compound	symmetry	case	method	remark	volume [Å³ per atom]	experiment
Hf1 Mo1 N1	P3m1, #156	-	PBEsol	-	13.5	-
antimony(V) oxide	P21/c, #14	pressure: 2.5 GPa	r²SCAN	-	11.3	Sb2O5 (C2/c) at ambient pressure: volume = 11.37 Å³/atom (diffraction)
Ag3 As2 Ca3 P1	P-6, #174	-	PET-OMat-S+D3(BJ) (machine-learned potential)	-	20.2	-
tantalum monocarbide	P63/mmc, #194	-	PET-OMAD-S (machine-learned potential)	-	12.9	TaC (Fm-3m): volume = 11.04 Å³/atom (diffraction)
Hf1 K1 La1 O6 Ti1	F-43m, #216	-	PBEsol	-	12.6	-
Ge5SnN8	F-43m	-	PBE	-	10.8	-
Ba1 O4 Ru1 Sr1	I4mm, #107	-	PBEsol	-	14.1	-
gold dioxide	I41/amd, #141	-	PBEsol	-	13.7	-
Al1 In5 P6	Pm, #6	+2% equibiaxial strain in (001)	PET-MAD-S 1.6+D3(BJ) (machine-learned potential)	-	25.1	-
C3 Ge2 Si5	I-4m2, #119	-	GFN1-xTB (tight binding)	-	15.1	-
HfZrS4	P-4m2	-	PBE	-	20.6	-
Gd1 Ir2 K1 S6	P4/mmm, #123	pressure: 4 GPa	MACE-MPA-0 (machine-learned potential)	-	19.7	-
sulvanite copper niobium sulfide	P-43m, #215	-	LDA	-	19.2	volume = 20.80 Å³/atom (294 K, diffraction)
TiV2NbO8	Pm	-1.5% uniaxial strain along [001]	PET-OMat-S (machine-learned potential)	doubtful: it relaxed to a cell whose proportions differ from the given one's by over 8%	17.8	-
ordered K0.8Na0.2Cl	I4/m, #87	pressure: 4 GPa	MACE-MPA-0 (machine-learned potential)	-	26.1	-
C1 N4 Ti5	I4/m, #87	-	LDA	-	9.3	-